Calculations on Pb2SnSe3 in P-3m1 with DFT-PBEsol yield a density of 7.701 g/cm³, a mean distance to the nearest neighbour of 3.013 Å, a lattice constant a of 4.274 Å, a lattice constant c of 10.49 Å and a mean distance from the Se site to its 6 nearest neighbours of 3.025 Å. Calculations on hexagonal HgAl5 in P-6m2, #187 with PET-OMAD-S (machine-learned potential) yield an elastic constant C11 of 79.22 GPa, an elastic constant C12 of 89.84 GPa, an elastic constant C13 of 59.44 GPa, an elastic constant C33 of 95.34 GPa and an elastic constant C44 of 5.50 GPa. With DFT-PBEsol, we obtain for trigonal ordered Hg0.25Cd0.75S0.5Te0.5 in P3m1, #156 a density of 6.035 g/cm³, a mean distance to the nearest neighbour of 2.608 Å, a lattice constant a of 4.361 Å, a lattice constant c of 14.32 Å and a mean distance from the Cd site to its 4 nearest neighbours of 2.673 Å. Calculations on Ba2FeNbO6 in P4/mmm (-1.5% biaxial strain in the (001) plane) with revTPSS (remark: not the ground state) yield a density of states within about 0.2 eV of the Fermi level of 0.234 states/eV per atom, a spin polarisation near the Fermi level of -45.24 % and a largest spin moment on one atom of 3.383 μB. Calculations on tetragonal ordered Ba0.5Ca0.5MnBi2 in P4mm, #99 with SevenNet-l3i5 (machine-learned potential) (remark: not the ground state) yield a lowest optical phonon at the zone centre (negative if imaginary) of -25.20 cm⁻¹. With DFT-PBE, we obtain for In7P6As in Imm2 (-1.5% uniaxial strain along [001]) a lattice constant a of 4.258 Å, a lattice constant b of 29.79 Å, a lattice constant c of 5.892 Å, a density of 4.730 g/cm³, a mean distance to the nearest neighbour of 2.580 Å and a shortest distance from P to its first shell of neighbours of 2.571 Å. Calculations on orthorhombic ordered Zr0.125Ti0.875Si in Pmmm, #47 (-1% [100] uniaxial strain) with DFT-PBEsol yield a lattice constant a of 4.117 Å, a lattice constant b of 7.352 Å, a lattice constant c of 7.645 Å, a density of 4.671 g/cm³, a mean distance to the nearest neighbour of 2.621 Å and a shortest distance from Si to its first shell of neighbours of 2.590 Å. Calculations on trigonal ordered Sn0.4375Ge0.125Si0.4375 in P3m1, #156 with PET-MAD-S 1.6 (machine-learned potential) yield a volume of 27 Å³/atom. Experimentally, C (Fd-3m) has a smallest direct gap of 7.3 eV (ultraviolet reflectance with Kramers-Kronig analysis). Calculations on diamond (C) with WC yield a computed smallest direct gap of 5.618 eV. Calculations on ZrHf3Si2Ge2 in Pm with DFT-PBE yield a density of states within about 0.2 eV of the Fermi level of 0.261 states/eV per atom. With PET-OMat-S (machine-learned potential), we obtain for trigonal ordered W0.5Mo0.5N in P3m1, #156 a volume of 12 Å³/atom. With PET-MAD-S 1.6 (machine-learned potential), we obtain for orthorhombic AgAu2 in Cmcm, #63 (under biaxial strain of -1% in the (001) plane) a volume of 18 Å³/atom. Calculations on orthorhombic Pt2AgZn in Pmmm, #47 (under biaxial strain of +2% in the (100) plane) with PET-MAD-S 1.6 (machine-learned potential) yield a volume of 16 Å³/atom. Calculations on orthorhombic ZrNbSiGe in Pmm2, #25 with DFT (LDA) yield a formation energy of -0.5 eV/atom. Calculations on cubic Ag2WO4 in Fd-3m, #227 (in the unit cell of Na2WO4) with SevenNet-l3i5 (machine-learned potential) yield a lowest optical phonon at the zone centre (negative if imaginary) of 38.03 cm⁻¹. With SevenNet-0 (machine-learned potential), we obtain for orthorhombic TiSnSi2O8 in Pmmm, #47 a bulk modulus of 224 GPa. Calculations on monoclinic ordered Ir2In0.5Al0.5B2 in C2/m, #12 with vdW-DF2 yield a computed band gap of 0.0 eV. With revTPSS, we obtain for hexagonal ordered Si0.5Sn0.5 in P6_3/mmc, #194 (remark: doubtful: it includes the strain energy of another functional's geometry) an energy relative to the P-3m1 structure of 59.00 meV/atom. Calculations on tetragonal PtPdAu6 in P4/mmm, #123 (under biaxial strain of +2.4% in the (001) plane) with DFT-PBE yield a lattice constant a of 4.212 Å, a lattice constant c of 7.823 Å, a density of 17.75 g/cm³, a mean distance to the nearest neighbour of 2.873 Å, a shortest distance from Pt to its first shell of neighbours of 2.876 Å and a longest distance from Pt to its first shell of neighbours of 2.978 Å. With DFT (LDA), we obtain for trigonal HfSnS4 in P-3m1, #164 (at 1 GPa) an electron effective mass of 0.41 m_e. Calculations on In4Al2N3As3 in Pmm2 with PET-OMAD-S (machine-learned potential) yield a formation energy of -0.2 eV/atom. Calculations on tetragonal Ba3ZrSn2O9 in P4/mmm, #123 with rigid-ion Morse (force field) yield a shear modulus (Hill average) of 97.13 GPa, a Young's modulus (Hill average) of 243.0 GPa, an elastic constant C11 of 306.7 GPa, an elastic constant C12 of 91.28 GPa, an elastic constant C13 of 92.73 GPa and an elastic constant C33 of 298.1 GPa. Calculations on orthorhombic ordered Hf0.5Ti0.5VO4 in Cmm2, #35 (+1.2% [100] uniaxial strain) with DFT-PBE (remark: doubtful: the average over energy may be far from the value at the Fermi level itself, and can even change the other way) yield a spin polarisation near the Fermi level of 94.29 %. With DFT-PBEsol, we obtain for monoclinic HfSnSe4 in P2/m, #10 a computed band gap of 0.0 eV. With LDA+SOC, we obtain for orthorhombic B4N3P in Amm2, #38 (remark: doubtful) an electron effective mass of 0.81 m_e. Calculations on monoclinic GeSi3C3Sn in C2, #5 (+4.5% equibiaxial strain in (001), other strain components zero) with PET-OMAD-S (machine-learned potential) yield an energy relative to the unstrained cell of 53.68 meV/atom and a mean in-plane stress, positive in tension of 12.52 GPa. With DFT-PBEsol, we obtain for tetragonal LuMn4Al8 in I4/mmm, #139 (at 8 GPa) a computed band gap of 0.0 eV. Calculations on trigonal Co2NiPt3 in P-3m1, #164 with TPSS (remark: doubtful: it includes the strain energy of another functional's geometry) yield a formation energy of 0.1 eV/atom. With DFT (r2SCAN), we obtain for CaGa2 in Fd-3m a lowest optical phonon at the zone centre (negative if imaginary) of 99.52 cm⁻¹. Calculations on a two-dimensional structure of ScBiSb2Te6 (biaxially strained in plane by +1%) with DFT-PBEsol yield a computed smallest direct gap of 1.114 eV. Calculations on InGa3AlP5 in R3m with DFT-PBE yield a computed smallest direct gap of 1.123 eV. Calculations on monoclinic ordered Hf0.5Ti0.5Si in P2_1/m, #11 (under biaxial strain of -0.8% in the (001) plane) with CHGNet 0.3.0 (machine-learned potential) yield a volume of 16 Å³/atom.